DFT results

Calculations on BaSb2O4 (space group P21/m) with r2SCAN yield an electron band mass of 1.51 m_e.

Calculations on RbSrBiO3 (space group P63) (temperature: 300) with Boltzmann equation in PET-MAD, on a structure that the potential relaxed and DFT didn't yield a κC/(κP + κC) at room temperature (phonon BTE, ML potential) of 22 %, a proportion of heat-carrying phonon scattering due to 4-phonon interactions at room temperature (Peierls-Boltzmann equation, machine-learning force field) of 21 % and a MFP below which phonons contribute 50% of κ_lat at room temperature (ML potential, BTE) of 5.7 nm.

With HSE06, we obtain for O₆Rb₂TiW (space group No. 160) a calculated band gap of 3.9 eV.

Calculations on Au₃BrRb₄ (space group No. 229) (start: r²SCAN) with G₀W₀@r2SCAN yield a minimum over k of Ec(k) − Ev(k) in r2SCAN-based G0W0 of 2.76 eV and a minimum direct gap minus fundamental gap from G0W0 on top of r2SCAN of 0.00 eV.

With the Wannier-Mott model (on r2SCAN's masses and permittivity), we obtain for GeS₄Si (space group No. 82) an exciton binding energy in the hydrogenic Wannier model of 0.384 eV and a Wannier exciton Bohr radius aX of 3.6 Å.

With PBEsol, we obtain for BeGeO₄Pb (space group No. 9) a calculated band gap of 3.7 eV.

With r2SCAN, we obtain for AlBeSi₂Th₂ (space group No. 44) a r2SCAN square-wire resistivity ρ (w = 8 nm, T = 300 K) of 32.9 micro-ohm cm.

With PBEsol, we obtain for SiSrZn (space group No. 194) a resistivity ρ at 300 K of 57 micro-ohm cm.

With PBEsol, we obtain for BaFN₃ (space group No. 194) an enthalpy of formation of -1.3 eV per atom.

With r2SCANh, we obtain for infinite-layer FeO₂Sr a r²SCANh bandgap Eg of 1.42 eV and an offset of the lowest direct bandgap above the fundamental bandgap with the r2SCANh hybrid functional of 0.43 eV.

With PBEsol, we obtain for CaPd3P (space group Pm-3m) an atomic volume of 18 Å³/atom.

Calculations on Th3OsRhSb3 (space group P3m1) with r2SCAN yield an atomic volume of 28 Å³/atom.

Calculations on ScSi₂Zr (space group No. 38) with r2SCAN yield an enthalpy of formation of -0.9 eV per atom.

As measured, KO3Sb (R-3) has a volume of 15.11 Å³/atom (diffraction). Calculations on ilmenite-type KO₃Sb with r2SCAN yield an atomic volume of 15 Å³/atom.

Calculations on BeF₃K (space group No. 36) with HSE06 yield a calculated band gap of 9.3 eV.

With r2SCAN+rVV10, we obtain for BiMo₂O₈Rb (space group No. 49) an enthalpy of formation of -2.1 eV per atom.

In the lab, PtIn2 (Fm-3m) shows a density of 10.94 g/cm³ (damiaoite). With r2SCAN, we obtain for PtIn2 (space group Fm-3m) a ρ of 10.74 g/cm^3, an energy above the convex hull of competing phases of -50 meV/atom, an E_coh of 4.10 eV per atom and a total density of states (TDOS) at EF of 0.37 per eV per atom.

Experimentally, Cd2GeO4 (amorphous) has an electron mass of 0.33 m_e. With r2SCAN, we obtain for Cd₂GeO₄ (space group No. 139) an electron band mass of 0.20 m_e.

With PBEsol, we obtain for AlHgLi₂ (space group No. 216) an enthalpy of formation of -0.3 eV per atom.

Calculations on Au₃GeLi₃Sb₂ (space group No. 44) with r2SCAN yield an enthalpy of formation of -0.4 eV per atom.

Calculations on CsBiO2 (space group C2/c) with r2SCAN yield an εs of 12.

Experiment gives O4PbSr2 (Pbam) a volume of 15.47 Å³/atom (diffraction). Calculations on O₄PbSr₂ (space group No. 139) with HSE06 yield an atomic volume of 16 Å³/atom.

Calculations on CdF₆Na₂Zn (space group No. 14) with r2SCAN, at 0 K, by one route yield a spontaneous polarization of 0.0 μC/cm².

With r2SCAN+D4, we obtain for Bi₂HgO₄ (space group No. 12) a lowest optical phonon frequency at Γ of 57 1/cm and a maximum phonon frequency ω_max at Γ (with NAC) of 649 1/cm.

With HSE06, we obtain for BaMgSi (space group P4/nmm) a calculated band gap of 0.0 eV.

Calculations on AsCu₂S₄Sb (space group No. 11) with r2SCAN yield an atomic volume of 20 Å³/atom.

Calculations on CoCuSi₄ (space group No. 166) with PBEsol yield a logarithmic average phonon frequency ω_log of 15.1 meV, a defect-free London length λL of 40 nm, a clean-limit coherence length of 2089 nm and a product λ⟨ω²⟩ of EPC constant and mean square phonon frequency of 236 meV².

Calculations on CdK₄P₂ (space group No. 166) with r2SCAN, of the electrons alone, at long wavelengths yield a Δn of 0.388 and a refractive index of 2.112.

Calculations on NaPZn (space group No. 194) with r2SCAN yield a calculated min. direct gap of 1.64 eV.

With r2SCAN, we obtain for Ni₅Te₄ (space group No. 25) a magnetic moment of 0.0 Bohr magnetons per atom.

Calculations on wolframite-type NbO₄Sc with PBEsol yield an atomic volume of 12 Å³/atom.

Calculations on BrCsI₂ (space group No. 36) with r2SCAN+rVV10 yield an atomic volume of 45 Å³/atom.